Compound, Space group, Case, Functional, Remark, Result, observed
W2S3Se, -, isolated sheet, PBEsol, doubtful, electron affinity 3.51 eV, -
chalcopyrite BeSiN2, I-42d, +1.2% uniaxial strain along [001], PET-OMat-S+D3(BJ) (machine-learned potential), -, ΔE vs. the undeformed cell 1.222 meV per atom; σ_uniaxial (tensile > 0) 3.912 GPa, -
Li2O, Fm-3m, +1.6% biaxial strain in the (111) plane, MACE-MPA-0+D3(BJ) (machine-learned potential), -, volume 8.1 Å^3/atom, unstrained Li2O (Fm-3m): volume 8.18 Å³/atom (diffraction)
rock-salt LaAs, Fm-3m, at 3 GPa, PBE, doubtful, density of electronic states g(E) within roughly 0.2 eV on either side of the Fermi level 0.106 states/eV per atom, -
indium gallium oxide (In3GaO6), "R3, #146", (0001)-plane biaxial strain: -1%, PBEsol, -, volume 11.8 Å^3/atom, -
tungsten molybdenum telluride (WMo3Te8), "Imm2, #44", +1.5% strain applied along the [001] axis, rVV10, -, harmonic mean of the directional hole effective masses 1.365 mₑ; ΔE vs. the undeformed cell 1.909 meV per atom; σ_uniaxial (tensile > 0) 1.515 GPa, -
Mo3S4Se2, "P-3m1, #164", -, rVV10, -, density 5.480 g cm⁻³; mean NN distance 2.480 Å; a-axis length 3.277 Å; c-axis lattice parameter 18.71 Å; average distance from the Mo site to its 6 nearest neighbors 2.498 Å, -
Sc2O2S, I4/mmm, on the lattice of Sc2O2Se, GW (G0W0 from PBE), -, calculated Eg 3.18 eV, -